Calculations on LuAgZnP2 [No. 156] ([0001] axis strained uniaxially by +2%) with DFT (PBEsol) yield an a-axis lattice constant of 3.981 angstrom, a lattice constant c of 6.659 angstrom, a mass per unit volume of 7.453 g/cc, an average nearest-neighbor distance of 2.523 angstrom, a shortest Ag nearest-neighbour distance of 2.495 angstrom and a distance from Ag to its farthest first-shell neighbor of 2.849 angstrom. Calculations on YGaAl2N4 [No. 156] with GW (G₀W₀@PBE) yield a computed band gap of 3.05 eV. Calculations on Ti2AgIn [No. 99] with DFT (PBEsol) yield an enthalpy of formation of -0.06 eV per atom. Calculations on TiCO4 [No. 65] (cell parameters taken from TiSiO4) with DFT (PBEsol) yield an average nearest-neighbor distance of 1.794 angstrom and a ⟨dNN⟩ (C site, 6-fold coordination) of 1.767 angstrom. Calculations on In2GaAl4P7 [No. 44] with DFT (PBE) yield a volume of 22.3 A^3/atom. Calculations on alpha-Fe with DFT (PBE) yield a volume of 11.6 A^3/atom. Measurements on it find a volume of 11.84 Å³/atom (diffraction). With r2SCAN meta-GGA, we obtain for Sr2NbTiO6 [No. 123] a volume of 12.6 A^3/atom. Calculations on ordered In0.25Al0.75N [No. 8] ([001] axis strained uniaxially by -0.5%) with DFT (PBEsol) yield a distance from N to its farthest first-shell neighbor of 2.119 angstrom and an average lateral strain of 0.133 %. Calculations on ScNbO4 [Cmmm] (-1.2% biaxial strain in the (010) plane) with DFT (PBEsol) yield an effective mass of electrons of 0.82 m_0. With PBE+U, we obtain for NiAs-type MnSe [No. 194] (remark: without LO-TO splitting) a top zone-centre optical mode of 219 cm⁻¹. With DFT (PBEsol), we obtain for InGeSbTe4 [No. 119] (at 8 GPa) a mean density of states in a window of roughly ±0.2 eV centred on EF of 0.341 states/eV per atom. Calculations on W3SnSe6Te2 [P-6m2] with MACE-MPA-0 (machine-learned potential) (remark: doubtful: it includes the strain energy of another functional's geometry) yield an enthalpy of formation of -0.26 eV per atom. With rev-vdW-DF2, we obtain for L12 MnPt3 an elastic stiffness constant C12 of 187.1 GPa, an elastic stiffness constant C44 of 119.2 GPa, a highest spin moment of any atom of 3.684 μ_B, a polycrystalline Poisson's ratio ν (Hill average) of 0.319, a longitudinal acoustic velocity (polycrystalline average) of 4.490 km s⁻¹ and a polycrystalline transverse sound velocity of 2.313 km s⁻¹. When it is measured, the ordered moment is 3.6 μB (for Mn). Calculations on CoAg [No. 99] with DFT (PBE) yield a net magnetization of 0.81 Bohr magnetons per atom. Calculations on a two-dimensional crystal of Nb3SnSe2S6 (biaxial strain ε∥ = +6%) with DFT (PBE) yield a mean density of states in a window of roughly ±0.2 eV centred on EF of 0.413 states/eV per atom, a strain-induced change in total energy of 60.36 meV per atom and a mean in-plane stress (σxx + σyy)/2 (negative in compression) of 3.782 N/m. Calculations on Na3Mn6O13 [No. 12] with r2SCAN meta-GGA yield a highest spin moment of any atom of 3.160 μ_B. Calculations on a two-dimensional crystal of PbO with rSCAN yield a computed band gap of 3.17 eV. Calculations on EuPbTi2O6 [No. 123] with revTPSS yield a highest spin moment of any atom of 6.312 μ_B. Calculations on cadmoselite (CdSe) with r2SCAN meta-GGA yield a computed lowest direct band-gap energy E_dir of 1.083 eV. When CdSe (P63mc) is measured, the band gap is 1.8 eV (0 K). With PBE+D3(BJ), we obtain for WSeTe [P-6m2] (+1.5% biaxial strain in the (0001) plane) a lattice strain Δd/d0 of the (0001) planes of -0.599 %. With DFT (PBE), we obtain for a two-dimensional crystal of BeSiCS (remark: doubtful) an IP of 4.89 eV. Calculations on HfTaMo2 [P4/mmm] with PET-OMAD-S (machine-learned potential) yield an enthalpy of formation of -0.07 eV per atom. Calculations on TiTaCo2Si2 [No. 11] with PET-OMat-S (machine-learned potential) yield a lowest zone-center optical phonon frequency (negative if imaginary) of 105.9 cm⁻¹. With LAK, we obtain for ordered In0.5Ga0.5Se [No. 160] (at 2 GPa) a computed lowest direct band-gap energy E_dir of 1.289 eV. Calculations on AlGaP2 [R3m] with RPBE yield a volume of 21.5 A^3/atom. Calculations on Pr3InC [No. 221] with DFT (PBE) yield an enthalpy of formation of -0.40 eV per atom. With DFT (PBE), we obtain for wurtzite AlN ([11-20] axis strained uniaxially by -0.75%) a strain-induced change in total energy of 0.624 meV per atom and a uniaxial stress (tension positive) of -2.437 GPa. Calculations on Cs2PbO3 [No. 36] (at 1 GPa) with HSE06@PBE yield a computed band gap of 3.02 eV. With DFT (PBE), we obtain for ordered MgSn0.5Si0.5N2 [No. 82] a lowest zone-center optical phonon frequency (negative if imaginary) of 224.2 cm⁻¹, a mean electronic dielectric constant ε∞ of 5.295, a polarization-averaged long-wavelength refractive index of 2.301 and a birefringence Δn (ne − no) of 0.093. Calculations on ZnP2O6 [C2/c] (+2.25% shear strain between [001] and [010]) with RPBE yield a computed lowest direct band-gap energy E_dir of 4.966 eV. With DFT (PBEsol), we obtain for WMoN2 [P-3m1] (+1% biaxial strain in the (0001) plane) a lattice strain Δd/d0 of the (0001) planes of -0.645 %. With DFT (PBE), we obtain for BaSrTiPbO6 [No. 25] (ε_biax = +0.8% in the (001) plane) an effective mass of electrons of 0.64 m_0.